1. Al3BP4 (P-4m2): HSE06 calculated band gap 1.72 eV
2. hcp elemental silver: mBEEF volume 17.5 Å³/atom; vs experimental value: volume 17.81 Å³/atom (diffraction)
3. Hg4ZnS5 (I-4m2), +0.5% uniaxial strain along [100]: Stillinger-Weber (force field) lowest optical phonon at the zone centre (negative if imaginary) 34.97 cm⁻¹
4. LaKO2 (P63/mmc): r2SCAN+D4 formation energy -2.89 eV/atom
5. Sn5Ge4C3 (P3m1): PBEsol density of states within about 0.4 eV of the Fermi level 0.382 states/eV per atom
6. AuBa2O4 (I4/mmm): PBEsol formation energy -1.73 eV/atom
7. Na3PTe4 (I-43m): SevenNet-l3i5 (machine-learned potential) lowest optical phonon at the zone centre (negative if imaginary) 29.50 cm⁻¹
8. Ga2PSb (R3m): PBEsol lowest optical phonon at the zone centre (negative if imaginary) 37.78 cm⁻¹
9. Ni2RuW (Cmmm): GAM volume 12.7 Å³/atom
10. LiAgCdSiSe3Te (P1): MACE-MPA-0 (machine-learned potential) shear modulus (Hill average) 12.77 GPa, Young's modulus (Hill average) 33.98 GPa, Poisson's ratio (Hill average) 0.330, longitudinal speed of sound in a polycrystal 3.260 km/s, transverse speed of sound in a polycrystal 1.641 km/s, elastic Debye temperature 182.3 K
11. Sc4Zr2Bi2ON (I4/mmm): r2SCAN (remark: without LO-TO splitting) highest zone-center phonon frequency 465 cm-1
12. Bi2STeCl2 (P3m1), -1% uniaxial strain along [0001]: HSE06+D3 volume 31.0 Å³/atom